{"formula": "Cs2FBr", "sg": "R-3m", "xc": "DFT (PBE)", "remark": "without LO-TO splitting", "highest phonon wavenumber at q = 0 (without LO–TO splitting) [1/cm]": 140}
{"formula": "AuSiAs", "sg": "F-43m", "case": "lattice fixed to that of NiSiAs", "xc": "DFT (PBE)", "remark": "without LO-TO splitting", "highest phonon wavenumber at q = 0 (without LO–TO splitting) [1/cm]": 296}
{"formula": "ZrPbLa2O6", "sg": "R-3", "xc": "r2SCAN+rVV10", "remark": "without LO-TO splitting", "highest phonon wavenumber at q = 0 (without LO–TO splitting) [1/cm]": 655}
{"formula": "2H-copper aluminum dioxide", "sg": "P6_3/mmc", "xc": "MACE-MPA-0 (machine-learned potential)", "remark": "without LO-TO splitting", "highest phonon wavenumber at q = 0 (without LO–TO splitting) [1/cm]": 757, "lab value": "CuAlO2 (delafossite, R-3m): highest zone-centre phonon = 767 cm⁻¹ (powder, Raman spectroscopy)"}